Simulation summary

3C-carborundum in F-43m, #216, ε_[111] = +4.5%, uniaxial by r2SCAN => strain energy Es 34.19 meV atom⁻¹, tension-positive uniaxial stress 22.71 GPa
LaI in P63/mmc by PBEsol => bulk modulus B0 52 GPa
tetragonal palladous oxide in P42/mmc, #131, at a pressure of 15 GPa by RPBE => atomic volume 12.2 Å3/atom; vs expt.: PdO (P42/mmc) at ambient pressure: volume = 12.23 Å³/atom (diffraction)
ordered Al0.5In0.5N in R-3m, #166 by PBEsol => elastic constant C33 470.1 GPa, elastic constant C44 121.1 GPa, ν_VRH 0.241, longitudinal sound velocity vl (polycrystalline) 7.628 km s⁻¹, transverse wave speed cT in a polycrystalline solid 4.458 km s⁻¹, elastic Debye temperature θD 674.3 K
δ-AuSn in P63/mmc, #194, +1% equibiaxial strain in (11-20) by PBEsol => λep 0.489, electron mean free path λ (300 K) 10.46 nm
MgZnSe2 in R3m by LAK => calculated Eg (direct) 2.543 eV
L10 CuPd in P4/mmm by PBEsol => bulk modulus B0 184 GPa
Zr2Ni in I4/mcm, +1.2% uniaxial strain along [100] by PBEsol => calculated band gap 0.00 eV; vs expt.: unstrained Zr2Ni (I4/mcm): band gap = 0 eV (a metal, no gap)